First-principles data

Crystal	Space group	System	observed	Method	Remark	Result
BaSrZrTiO6	F-43m	-	-	PBEsol	-	mean atomic volume 13 Å³ per atom
monoclinic LuYO<sub>3</sub>	P2<sub>1</sub>/m	-	-	MACE-MPA-0+D3(BJ) (machine-learned potential)	-	mean atomic volume 13 Å³ per atom
trigonal ZnMgO<sub>2</sub>	P3m1	under biaxial strain of +1.5% in the (11-20) plane, other dimensions fixed	-	rigid-ion Morse (force field)	-	strain energy 4.511 meV/atom; mean in-plane stress (negative in compression) 3.929 GPa
MgGe2ZrO5	P3m1	-0.75% biaxial strain in the (0001) plane	-	r²SCAN+rVV10	-	lattice strain Δd/d<sub>0</sub> of the (0001) planes 0.817 %
L12 Cu3Al	Pm-3m	-	-	SevenNet-0 (machine-learned potential)	-	energy relative to the Pmmm phase -25.54 meV/atom
hexagonal AlB<sub>2</sub>N<sub>3</sub>	P-6m2	-	-	PBE+D3(BJ)	-	mean atomic volume 11 Å³ per atom
cubic AgF6TiTl2	Fm-3m	biaxial ε_∥ = +1.5%, (001) plane	-	PBE	doubtful	average DOS within approximately ±0.2 eV of the Fermi level 0.636 states/eV per atom
cubic PbSnSr<sub>6</sub>O<sub>2</sub>	Fm-3m	in the Ca<sub>6</sub>SnPbO<sub>2</sub> lattice	-	PBE	-	bulk modulus K 95 GPa
rhombohedral NbHfCN	R3m	+3% uniaxial strain parallel to [1-100]	-	r2SCAN	-	mean atomic volume 12 Å³ per atom
tetragonal Cu<sub>2</sub>YLaSb<sub>4</sub>	P4mm	+1.2% uniaxial strain parallel to [100]	-	r²SCAN+rVV10	-	average DOS within approximately ±0.2 eV of the Fermi level 0.305 states/eV per atom
B2 TiAu	Pm-3m	-	volume = 17.23 Å³/atom (diffraction)	TPSS	-	mean atomic volume 17 Å³ per atom
trigonal Ga<sub>3</sub>InSe<sub>4</sub>	P3m1	-	-	PBE+D3(BJ)	-	harmonic mean of the directional hole effective masses 0.171 m_0
Ti2Fe4SnC	P4/mmm	-3.6% biaxial strain in the (100) plane, other dimensions held	-	PET-OMat-S (machine-learned potential)	-	strain energy 48.37 meV/atom; mean in-plane stress (negative in compression) -20.02 GPa
tetragonal Zn<sub>2</sub>Sn<sub>2</sub>Se<sub>3</sub>Te	P4/mmm	-	-	LDA	-	formation energy per atom -0.3 eV atom⁻¹
monoclinic AlScY<sub>6</sub>N<sub>8</sub>	P2/m	-	-	PET-MAD-S 1.6 (machine-learned potential)	-	mean atomic volume 14 Å³ per atom
cubic cesium lead trifluoride	Pm-3m	ε<sub>biax</sub> = +0.75% in the (001) plane	unstrained CsPbF3 (Pm-3m): density = 6 g/cm³	PBE	-	theoretical density 5.539 g/cm^3; mean nearest-neighbor separation 2.659 angstrom; shortest bond length from Cs to its first coordination sphere 3.472 angstrom; longest Cs bond length in the first coordination shell 3.491 angstrom; lattice strain Δd/d<sub>0</sub> of the (001) planes -0.338 %
tetragonal magnesium fluoride	-	-3% uniaxial strain parallel to [100]	unstrained MgF2 (P42/mnm): static permittivity = 5.5	PBEsol	-	static k value 5
tetragonal Pb<sub>2</sub>CoMnY<sub>2</sub>	P-4m2	-	-	MACE-MPA-0 (machine-learned potential)	-	Hill shear modulus 22.22 GPa; Young's modulus E in the Hill approximation 58.91 GPa; second-order elastic constant C<sub>11</sub> 85.26 GPa; second-order elastic constant C<sub>12</sub> 32.27 GPa; second-order elastic constant C<sub>13</sub> 47.60 GPa; second-order elastic constant C<sub>33</sub> 82.34 GPa
ZrW4Ti3Si8	Pm	-	-	PBE	-	mean atomic volume 15 Å³ per atom
triclinic Al<sub>3</sub>Y<sub>5</sub>O<sub>12</sub>	P-1	-	-	PBE	-	mean atomic volume 11 Å³ per atom
B2 ScRu	Pm-3m	-1.2% uniaxial strain along [001]	-	MACE-MPA-0 (machine-learned potential)	without LO-TO splitting	ω<sub>max</sub>(Γ) 169 cm⁻¹
rhombohedral AlInO<sub>3</sub>	R32	ε<sub>biax</sub> = +0.5% in the (0001) plane	-	r2SCAN	-	electron effective mass 0.29 m_0
Pt4SiGe3	Pm	-	-	PBEsol	-	formation energy per atom -0.6 eV atom⁻¹
W7Mo	C2/m	+1.6% uniaxial strain along [010], other dimensions held	-	PBE	-	mean nearest-neighbor separation 2.753 angstrom; shortest bond length from W to its first coordination sphere 2.753 angstrom; longest W bond length in the first coordination shell 2.784 angstrom